Task: estimate the GFN1-xTB (tight binding) result for wurtzite CuCl (P63mc) ((0001) plane strained biaxially by -3%) (remark: without LO-TO splitting).
Answer: maximum zone-center phonon frequency (no LO-TO splitting) 265 1/cm
Experimentally, unstrained CuCl (F-43m) has a highest zone-centre phonon of 166 cm⁻¹ (4.2 K, inelastic neutron scattering).

Q: What does PBEsol give for Hf2Si3C5 (P3m1) ((11-20) plane strained biaxially by +1%) (remark: without LO-TO splitting)?
A: The maximum zone-center phonon frequency (no LO-TO splitting) is 857 1/cm.

Q: What does r2SCAN+rVV10 give for SnPbO2 (P4mm) (-3% biaxial strain in the (001) plane) (remark: without LO-TO splitting)?
A: The maximum zone-center phonon frequency (no LO-TO splitting) is 510 1/cm.

Q: What does PET-OMat-S (machine-learned potential) give for Sn3Sb4 (P63/m) (remark: without LO-TO splitting)?
A: The maximum zone-center phonon frequency (no LO-TO splitting) is 163 1/cm.

Q: What does PBEsol give for rhombohedral Sb (R-3m) (remark: without LO-TO splitting)?
A: The maximum zone-center phonon frequency (no LO-TO splitting) is 137 1/cm.
As measured, it has a highest zone-centre phonon of 150 cm⁻¹ (at room temperature, by Raman spectroscopy, on crystalline antimony of 99.999% purity).

Q: What does PBE give for Mg5ZnO6 (P2/m) (uniaxial [001] strain of -3.6%) (remark: without LO-TO splitting)?
A: The maximum zone-center phonon frequency (no LO-TO splitting) is 626 1/cm.

Q: What does PET-OMat-S (machine-learned potential) give for AgCuAl3 (P3m1) (remark: without LO-TO splitting)?
A: The maximum zone-center phonon frequency (no LO-TO splitting) is 321 1/cm.

Task: estimate the GFN1-xTB (tight binding) result for CuAu-ordered Ga2PAs (P-4m2) (remark: without LO-TO splitting).
Answer: maximum zone-center phonon frequency (no LO-TO splitting) 296 1/cm

Task: estimate the PBEsol result for Na2FBr (R-3m) (remark: without LO-TO splitting).
Answer: maximum zone-center phonon frequency (no LO-TO splitting) 233 1/cm

Q: What does GFN1-xTB (tight binding) give for Ge3C (P-3m1) (remark: without LO-TO splitting)?
A: The maximum zone-center phonon frequency (no LO-TO splitting) is 921 1/cm.

Q: What does PET-OMat-S (machine-learned potential) give for rock-salt TiC (pressure: 12 GPa) (remark: without LO-TO splitting)?
A: The maximum zone-center phonon frequency (no LO-TO splitting) is 511 1/cm.

Q: What does MACE-MPA-0 (machine-learned potential) give for SrAl2NbO6 (R32) (remark: without LO-TO splitting)?
A: The maximum zone-center phonon frequency (no LO-TO splitting) is 789 1/cm.

Q: What does PBEsol give for CdSnO3 (R32) ((0001) plane strained biaxially by -1.5%) (remark: without LO-TO splitting)?
A: The maximum zone-center phonon frequency (no LO-TO splitting) is 629 1/cm.

Q: What does r2SCAN give for WSiC2 (P63mc) (remark: without LO-TO splitting)?
A: The maximum zone-center phonon frequency (no LO-TO splitting) is 786 1/cm.

Q: What does PBE give for Ga3PAs2 (Cm) (uniaxially strained by +2% along [010], zero transverse strain) (remark: without LO-TO splitting)?
A: The maximum zone-center phonon frequency (no LO-TO splitting) is 329 1/cm.

Q: What does PBEsol give for Th2Ga (I4/mcm) (remark: without LO-TO splitting)?
A: The maximum zone-center phonon frequency (no LO-TO splitting) is 165 1/cm.

Q: What does PET-OMAD-S (machine-learned potential) give for K2GaBO4 (F-43m) (pressure: 5 GPa) (remark: without LO-TO splitting)?
A: The maximum zone-center phonon frequency (no LO-TO splitting) is 1073 1/cm.

Q: What does PBE+D3 give for rock-salt LaSe (Fm-3m) (remark: without LO-TO splitting)?
A: The maximum zone-center phonon frequency (no LO-TO splitting) is 183 1/cm.

Task: estimate the SevenNet-l3i5 (machine-learned potential) result for Mg4SSeTe2 (P4/mmm) (remark: without LO-TO splitting).
Answer: maximum zone-center phonon frequency (no LO-TO splitting) 272 1/cm

Q: What does PBEsol give for PtFe3 (P4/mmm) (lattice fixed to that of MnFe3) (remark: without LO-TO splitting)?
A: The maximum zone-center phonon frequency (no LO-TO splitting) is 309 1/cm.

Task: estimate the LAK result for lonsdaleite Si (+1% (10-10) biaxial strain, out-of-plane dimension fixed) (remark: without LO-TO splitting).
Answer: maximum zone-center phonon frequency (no LO-TO splitting) 515 1/cm
As measured, unstrained Si (4-layer polytype, P63/mmc) has a highest zone-centre phonon of 516 cm⁻¹ (powder, Raman at room temperature).

Task: estimate the PET-OMAD-S (machine-learned potential) result for AgCuO (Cmme) (pressure: 2.5 GPa) (remark: without LO-TO splitting).
Answer: maximum zone-center phonon frequency (no LO-TO splitting) 675 1/cm

Task: estimate the PBEsol result for GeSi3O8 (Cmmm) (+1.6% biaxial strain in the (001) plane) (remark: without LO-TO splitting).
Answer: maximum zone-center phonon frequency (no LO-TO splitting) 870 1/cm

Task: estimate the r2SCAN result for spinel MgAl2S4 (remark: without LO-TO splitting).
Answer: maximum zone-center phonon frequency (no LO-TO splitting) 423 1/cm